cubic Pd3Zn [Pm-3m], ε_biax = -1.5% in the (001) plane
functional: WC
remark: without LO-TO splitting
maximum zone-center phonon frequency (no LO-TO splitting): 236 cm-1

CaRh2O6 [P-31m]
functional: WC
net magnetic moment μ: 0.18 Bohr magnetons per atom

monoclinic Al4GeO8 [C2/m]
functional: HSE06+BSE
binding energy E_b of the lowest-energy direct exciton: 0.775 eV
real part of the complex refractive index at 589 nm with excitonic effects: 1.778

tetragonal SrTiO3 [I4/mcm], +2% uniaxial strain along [100]
functional: HSE06
calculated E_g^dir: 3.251 eV
expt.: unstrained SrTiO3 (perovskite, I4/mcm): band gap 3.26 eV (single crystal, 3 K, optical absorption)

Bi2SiO5 [Cmc21], -2% uniaxial strain along [100]
functional: r2SCAN+D3(BJ)-ATM+SOC
strain energy: 1.643 meV per atom
uniaxial stress (tension positive): -1.882 GPa

rhombohedral Al2B3P4As [R3m]
functional: r2SCAN
calculated E_g^dir: 1.658 eV

tetragonal Cr2Ru5Ir [I4/mmm]
functional: PBEsol
remark: not the ground state; doubtful
calculated band-gap energy: 0.00 eV

monoclinic NaLaSeS [C2/m]
functional: r2SCAN+D3(BJ)-ATM
harmonic average of the effective mass of holes over crystal directions: 0.861 m_0

hexagonal Ca2Zn2SiGa [P-6m2]
functional: PET-OMAD-S (machine-learned potential)
remark: without LO-TO splitting
maximum zone-center phonon frequency (no LO-TO splitting): 297 cm-1

RbRhSe2 [R-3m]
functional: revTPSS
calculated band-gap energy: 0.86 eV

CaAg3B [P-6m2]
functional: OFR2
remark: doubtful: it includes the strain energy of another functional's geometry
ΔH_f: 0.24 eV per atom

tetragonal ordered YOCl0.5I0.5 [P4mm]
functional: WC
calculated band-gap energy: 3.47 eV

orthorhombic ordered ScP0.25Sb0.75 [Cmmm]
functional: PET-OMat-S (machine-learned potential)
ΔH_f: -1.03 eV per atom

monoclinic ordered AgAlSe0.5S1.5 [C2]
functional: r2SCAN
incompressibility: 67 GPa

TaMoAs2 [Imm2]
functional: r2SCAN
λ_e-ph: 0.303
electron MFP at 300 K: 7.935 nm

orthorhombic Hf2TiCoV4Ge4 [Amm2], P = 5 GPa
functional: SG4
electronic DOS in a window of about ±0.4 eV centered on the Fermi energy: 0.731 states/eV per atom

MgMoN2 [P63/mmc], -0.8% uniaxial strain along [11-20]
functional: PBEsol
frequency of the lowest Γ-point optical mode (negative values denote imaginary frequencies): 121.6 cm-1
average lattice thermal conductivity at 300 K: 57.95 W m⁻¹ K⁻¹
κ_ph(300 K) perpendicular to the c axis: 72.17 W m⁻¹ K⁻¹
phonon thermal conductivity along the c-axis at 300 K: 29.50 W m⁻¹ K⁻¹
isotropic average of the lattice thermal conductivity tensor at 300 K in the absence of isotopic disorder: 71.74 W m⁻¹ K⁻¹

rhombohedral Al2GaAs3 [R3]
functional: r2SCAN
frequency of the lowest Γ-point optical mode (negative values denote imaginary frequencies): 70.72 cm-1
direction-averaged optical dielectric constant: 9.088
n_avg (long-wavelength limit, mean over directions): 3.015

cubic HfRuFeAl [F-43m]
functional: r2SCAN
remark: doubtful
frequency of the lowest Γ-point optical mode (negative values denote imaginary frequencies): -234.6 cm-1

hexagonal ZrVB4 [P6/mmm]
functional: PBEsol
resistivity ρ at 300 K: 8.3 uOhm cm

hexagonal Fe3PbSn2 [P6/mmm]
functional: r2SCAN
remark: not the ground state; doubtful
ΔH_f: 0.13 eV per atom

NaK2I3 [P-3m1]
functional: PBEsol
harmonic average of the effective mass of holes over crystal directions: 0.961 m_0
Hill shear modulus: 6.79 GPa
E_VRH: 17.47 GPa
elastic stiffness c11: 21.34 GPa
elastic stiffness c12: 8.16 GPa

RbKCa2P2 [P4mm]
functional: PBEsol
ΔH_f: -0.79 eV per atom

Ca3Mg2Cu2As4 [P-3m1]
functional: r2SCAN
electron effective mass: 0.43 m_0